DFT results

With MACE-MPA-0 (machine-learned potential), we obtain for a neutral Li interstitial in Mg2CdZnO4 (P3m1) (32-atom cell, from the pure elements) a ΔE$_{f}$ of -0.70 eV. With optB88-vdW, we obtain for Ga$_{2}$AlAs$_{2}$Sb (#156) (remark: doubtful: it includes the strain energy of another functional's geometry) a ΔE$_{f}$ of -0.34 eV/atom. With GGA-PBE, we obtain for Nb incorporated on the W sublattice (Nb$_\text{W}$) in WMoO$_{6}$ (#99) (site fraction 1/4) a calculated largest spacing between adjacent energy levels near the Fermi level of 0.490 eV and a calculated energy separation between the highest filled and lowest empty states of 0.000 eV. With SCAN, we obtain for LaLuB$_{12}$ (#225) a density of states within about 0.4 eV of the Fermi energy of 0.127 states/eV per atom. With GGA-PBE, we obtain for Y$_{2}$CdZrO$_{6}$(001) (#14) (11.5 Å thick film) an electron affinity χ of 3.15 eV. Calculations on InBAsBi (R3m) with r²SCAN yield a density of states within about 0.4 eV of the Fermi energy of 0.060 states/eV per atom. Calculations on Cd incorporated on the Li sublattice (Cd$_\text{Li}$) in LiCaIrH$_{6}$ (#216) (site fraction 1/4) with GGA-PBE (remark: doubtful) yield a net μ$_{spin}$ per cell of 0.298 μ_B and a maximum spin magnetic moment on a single atom of 0.075 μ_B. With GGA-PBEsol, we obtain for ullmannite-type NiSbSe a cell volume per atom of 18.3 Å³ per atom. In experiments on NiSbSe (P213), the volume is 18.79 Å³/atom (diffraction). Calculations on Ni$_{4}$AgCuIn$_{2}$ (#6) with GGA-PBEsol yield an a-axis length of 5.320 Å, a length of lattice vector b of 4.306 Å, a length of lattice vector c of 5.382 Å, a density of 9.793 g/cm3, a mean NN distance of 2.555 Å and a mean separation ⟨d⟩ between nickel and its 12 closest neighbors of 2.662 Å. With GGA-PBE, we obtain for PtNi$_{3}$Si$_{4}$ (#6) an a-axis length of 5.276 Å, a length of lattice vector b of 3.438 Å and a length of lattice vector c of 5.750 Å. Calculations on CuAu-ordered Ga$_{2}$AsP (#115) with GFN1-xTB (tight binding) yield a Debye temperature Θ$_{D}$ from the average sound velocity of 313.5 K. With GGA-PBEsol, we obtain for TiIrSi$_{2}$(010) (#26) (9.3 Å thick film) a density of states within about 0.2 eV of the Fermi energy of 0.696 states/eV per atom. With MACE-MPA-0 (machine-learned potential), we obtain for the neutral Se vacancy (V$_\text{Se}$) in WMoS$_{2}$Se$_{2}$ (#187) (supercell size: 24 atoms, reference: pure elements) (remark: doubtful: it includes the strain energy of another functional's geometry) a ΔE$_{f}$ of 2.06 eV. With r²SCAN, we obtain for antifluorite lithium sulfide(111) (6.6 Å thick film) a calculated band gap of 4.15 eV. With MS2, we obtain for Hf$_{4}$CN$_{3}$ (#221) a density of states within about 0.4 eV of the Fermi energy of 0.245 states/eV per atom. Calculations on α-tin monoxide with PBE+D3(BJ) yield a cell volume per atom of 17.5 Å³ per atom. Experiment gives SnO (P4/nmm) a volume of 17.46 Å³/atom (diffraction).